Computed values

| crystal | space group | system | method | remark | result | measured |
|---|---|---|---|---|---|---|
| strontium aluminate (SrAl<sub>2</sub>O<sub>4</sub>) | Ama2 | - | rigid-ion Morse (force field) | without LO-TO splitting | top optical phonon 868 cm-1 | - |
| LaNaSeSO<sub>8</sub> | P3m1 | with the lattice vectors of LaAgSeSO<sub>8</sub> | DFT-HSE06 | - | calculated smallest direct gap 5.894 eV | - |
| Ni<sub>6</sub>Ga<sub>2</sub>Zn | C2/m | - | DFT-r2SCAN | - | density 9.010 g/cm³; mean distance to the nearest neighbour 2.447 Å; lattice constant a 4.373 Å; lattice constant b 12.61 Å; lattice constant c 4.214 Å; β of the conventional cell 117.9 ° | - |
| Ag<sub>4</sub>IrPtNi<sub>2</sub>Al<sub>8</sub> | Fmm2 | - | DFT-r2SCAN | - | energy of formation -0.4 eV/atom | - |
| LiAlSiGeO6 | P2 | +1% biaxial strain in the (010) plane, other dimensions held | GW (G₀W₀@HSE06) | - | calculated band gap 7.9 eV | - |
| YNbSe<sub>4</sub> | I4<sub>1</sub>/a | at p = 6 GPa | AM05 | - | calculated band gap 0.3 eV | - |
| potassium carbonate (K<sub>2</sub>CO<sub>3</sub>) | P2<sub>1</sub>/m | - | DFT-r2SCAN | - | calculated smallest direct gap 4.434 eV | - |
| HfCo<sub>2</sub>NiGe<sub>2</sub> | P-4m2 | - | MS1 | doubtful: it includes the strain energy of another functional's geometry | energy of formation -0.1 eV/atom | - |
| TaHgCu | P4/nmm | - | optB88-vdW | - | density of states within about 0.2 eV of the Fermi level 0.579 states/eV per atom | - |
| Pb2TiSnO6 | P4/mmm | - | MACE-MPA-0 (machine-learned potential) | - | energy of formation -2.0 eV/atom | - |
| Co2Cu3In5 | P3m1 | at 8 GPa | DFT-PBEsol | doubtful: the cell isn't fully relaxed | density of states within about 0.2 eV of the Fermi level 0.595 states/eV per atom; spin polarisation near the Fermi level -14.29 %; largest spin moment on one atom 0.917 μB | - |
| BaMgPH | P4/nmm | - | DFT-HSE06 | - | density 3.657 g/cm³; mean distance to the nearest neighbour 2.623 Å; lattice constant a 4.311 Å; lattice constant c 9.460 Å; mean distance from the P site to its 4 nearest neighbours 2.599 Å | - |
| Hf<sub>4</sub>SeS<sub>3</sub>Te<sub>4</sub> | Cm | - | rev-vdW-DF2 | - | energy of formation -1.2 eV/atom | - |
| AsSeI | C2/m | - | rVV10 | - | mean electron mass 0.24 m_e | - |
| TiMn<sub>4</sub>In | F-43m | - | DFT-HSE06 | doubtful | density of states within about 0.2 eV of the Fermi level 0.420 states/eV per atom; spin polarisation near the Fermi level -6.89 %; largest spin moment on one atom 3.994 μB | - |
| Pb4PBiS | I4mm | at 1 GPa | DFT-HSE06 | doubtful | calculated smallest direct gap 0.413 eV | - |
| MnCu2TeO6 | R3 | - | MACE-MPA-0 (machine-learned potential) | - | lowest optical phonon at the zone centre (negative if imaginary) 112.8 cm⁻¹ | - |
| Y<sub>4</sub>BSeS<sub>2</sub> | Imma | 62% unlike-species pairs, Imma ordering | PET-MAD-S 1.6 (machine-learned potential) | - | transverse speed of sound in a polycrystal 3.169 km/s; elastic Debye temperature 375.9 K | - |
| Ga<sub>2</sub>S<sub>2</sub>Te | I4<sub>1</sub>md | uniaxial strain ∥ [100]: +1% | TASK | - | hole mass (harmonic mean over directions) 1.974 m_e | - |
| tetragonal RuScNa2O6 | #123 | P4/mmm-ordered, unlike-pair fraction 33% | DFT-r2SCAN | doubtful | density of states within about 0.4 eV of the Fermi level 0.524 states/eV per atom; spin polarisation near the Fermi level 30.12 % | - |
| RbVS<sub>2</sub> | R-3m | - | r2SCAN+SOC | - | net moment 0.5 μB/atom | - |
| Ag<sub>2</sub>Cu<sub>3</sub> | I4/mmm | - | DFT-r2SCAN | - | density 9.745 g/cm³; mean distance to the nearest neighbour 2.614 Å; lattice constant a 2.782 Å; lattice constant c 17.89 Å; mean distance from the Ag site to its 14 nearest neighbours 2.848 Å | - |
| carbon dioxide (CO<sub>2</sub>) | P4<sub>2</sub>/mnm | at p = 1 GPa | PBEsol0 | - | calculated smallest direct gap 9.597 eV | - |
| TaIrGe | P4/nmm | - | DFT-HSE06 | doubtful: it includes the strain energy of another functional's geometry | energy relative to the F-43m order 367.6 meV/atom | - |
| Ti<sub>6</sub>PdSn | R-3 | - | BEEF-vdW | - | density of states within about 0.4 eV of the Fermi level 1.290 states/eV per atom | - |
| CaGd<sub>3</sub>Cd<sub>12</sub> | P-6m2 | - | PET-OMat-S (machine-learned potential) | - | volume 25 Å³/atom | - |
| HfZrTaNbSn<sub>2</sub> | Ama2 | - | DFT-PBEsol | - | density of states within about 0.4 eV of the Fermi level 0.575 states/eV per atom; energy relative to the C2 order 0.252 meV/atom | - |
| zinc metasilicate (ZnSiO<sub>3</sub>) | Pnma | - | PBEsol+U | - | mean electron mass 0.33 m_e | - |
| GeS2 | P42/nmc | - | HSE06+D3 | - | volume 23 Å³/atom | GeS2 (I-42d): volume = 22.88 Å³/atom (diffraction) |
| AlB2-type tantalum diboride | P6/mmm | - | DFT-PBEsol | - | volume 9 Å³/atom | volume = 8.90 Å³/atom (diffraction) |
| ZrSn<sub>3</sub>SSe<sub>7</sub> | P3m1 | - | SevenNet-l3i5+D3(BJ) (machine-learned potential) | without LO-TO splitting | top optical phonon 293 cm-1 | - |
| Pr<sub>2</sub>Fe<sub>2</sub>O<sub>3</sub>Se<sub>2</sub> | I4/mmm | -1.5% (001) biaxial strain | DFT-r2SCAN | - | volume 17 Å³/atom | - |